First-principles data

According to DD-r2SCANH with spin-orbit coupling, Tl6SnI10 [R3] has a lowest direct band-to-band transition energy minus band gap in DD-r2SCANH of 0.05 eV.
At the GGA-PBE level, orthorhombic VP₂O₇ [Ama2, No. 40] shows a maximum local moment m_max of 0.83 μB, a spontaneous magnetization of 0.11 T and a magnetic energy difference ΔE = E_other − E_FM (lowest-energy other order) of 0.0 meV per magnetic atom.
According to r2SCAN+rVV10, monoclinic Rb₂Sn₂O₅ [C2/m, No. 12] has an incompressibility of 59 GPa.
According to r²SCAN, trigonal Li₂ZrF₆ [P-31m, No. 162] has a net magnetic moment μ of 0.00 Bohr magnetons per atom.
According to r2SCAN+U, monoclinic CrV₃O₈ [Cm, No. 8] has an E_f of -2.39 eV per atom.
According to r²SCAN, orthorhombic KNaCuAs [Pmmn, No. 59] has a calculated E_g of 1.00 eV.
At the GGA-PBE level, orthorhombic Cr₃AlB₄ [Pmmm, No. 47] shows a volume of 8.7 Å3/atom. In the lab, Cr3AlB4 (Pmmm) shows a volume of 8.83 Å³/atom (diffraction).
At the r²SCAN level, rhombohedral Na₂Au₈Zn₉ [R-3m, No. 166] shows a net magnetic moment μ of 0.00 Bohr magnetons per atom.